First-principles data

[DFT (PBE)] Li1 Pt2 Zn1 (#123): volume = 13.7 Å³/atom
[PBE+U] B2 Ca2 Ni1 O6 (#14): volume = 11.7 Å³/atom
[r2SCAN meta-GGA] Cd3PAs (Cmme): volume = 24.9 Å³/atom
[PBE+U] Al1 Gd2 Nd1 O6 (#36): volume = 14.3 Å³/atom
[PET-MAD-S 1.6 (machine-learned potential)] Nb3CN2 (C2/m): volume = 11.0 Å³/atom
[PET-OMAD-S (machine-learned potential)] Hf1 Nb1 Si4 Ti2 (#47), at 7.5 GPa: volume = 14.5 Å³/atom
[PBE+D3(BJ)] Al1 Ba1 Ge1 (#187): volume = 27.7 Å³/atom
[CHGNet 0.3.0 (machine-learned potential)] O5 Ta1 V1 (#65), at 4.5 GPa: volume = 17.0 Å³/atom [measured: O5 Ta1 V1 (Pnma) at ambient pressure: volume = 16.19 Å³/atom (diffraction)]
[DFT (PBE)] ZrS2 (P42/nmc): volume = 20.9 Å³/atom
[SevenNet-0 (machine-learned potential)] wurtzite gallium(III) nitride: volume = 11.7 Å³/atom [measured: volume = 11.52 Å³/atom (diffraction)]
[DFT (PBE)] As1 In4 P2 Sb1 (#8): volume = 29.6 Å³/atom
[PET-OMat-S (machine-learned potential)] Ni3AuCu2Sn2 (Pm), +2.4% biaxial strain in the (001) plane: volume = 14.7 Å³/atom
[SevenNet-l3i5 (machine-learned potential)] C4 Ge2 Si5 Sn1 (#8), (010) biaxial strain, ε = +0.75%: volume = 14.7 Å³/atom
[MACE-MPA-0 (machine-learned potential)] Al2 Hf1 O6 Sr1 (#44), (001) biaxial strain, ε = +1.6%: volume = 10.9 Å³/atom
[DFT (PBE)] Ru1 Si2 (#225): volume = 15.4 Å³/atom
[r2SCAN meta-GGA] B-Nb2O5 (C2/c), +1.6% uniaxial strain along [010]: volume = 12.2 Å³/atom [measured: unstrained Nb2O5 (C2/c): volume = 11.91 Å³/atom (diffraction)]